Computed values

21R-silicon carbide; GFN1-xTB (tight binding); mean electron effective mass 0.57 m_e; vs experiment: SiC (alpha, wurtzite, P63mc): electron mass = 0.6 m_e (300 K)
Ga<sub>2</sub>I<sub>2</sub>OTe in Pmm2; r2SCAN; calculated band gap 0.00 eV
NbSi7C8 in Cm; SevenNet-0 (machine-learned potential); lowest optical phonon at the zone centre (negative if imaginary) 112.1 cm⁻¹
MoS<sub>3</sub>SeW in P3m1, uniaxial [0001] strain of -1.2%; PBE+D3(BJ); lattice constant a 3.183 Å; lattice constant c 24.24 Å; density 7.102 g/cm³; mean distance to the nearest neighbour 2.425 Å; shortest distance from W to its first shell of neighbours 2.405 Å; longest distance from W to its first shell of neighbours 2.525 Å
Al<sub>2</sub>NP in P3m1; PBEsol; volume 14.9 Å³/atom
hexagonal yttrium orthoaluminate, uniaxial [1-100] strain of -0.8%; r2SCAN; lattice constant a 3.432 Å; lattice constant c 11.42 Å; density 4.647 g/cm³; mean distance to the nearest neighbour 1.927 Å; shortest distance from Y to its first shell of neighbours 2.244 Å; longest distance from Y to its first shell of neighbours 2.249 Å; vs experiment: unstrained YAlO3 ((1,0)-type, P63/mmc): a = 3.68, c = 10.52 Å; unstrained YAlO3 (Pnma): density = 5.37 g/cm³ (298 K, Ce-activated)
Ba<sub>2</sub>O<sub>6</sub>SnZr in P4/mmm; WC; volume 14.5 Å³/atom
PZO (PbZrO<sub>3</sub>) in Amm2; SevenNet-0 (machine-learned potential); volume 15.2 Å³/atom; vs experiment: volume = 14.36 Å³/atom (diffraction)
FeSbSe<sub>3</sub> in R3, +1.6% [11-20] uniaxial strain, lateral dimensions fixed; PBEsol; calculated band gap 0.00 eV
Mn<sub>2</sub>NiPd in P4/mmm; PBE; volume 13.3 Å³/atom
Al<sub>2</sub>As<sub>2</sub>InN in Imm2; r2SCAN; density 4.687 g/cm³; mean distance to the nearest neighbour 2.258 Å; lattice constant a 3.747 Å; lattice constant b 3.926 Å; lattice constant c 16.02 Å; mean distance from the N site to its 4 nearest neighbours 2.151 Å
lutetium niobate (LuNbO<sub>4</sub>) in Cmmm; HSE06@PBE; calculated band gap 4.29 eV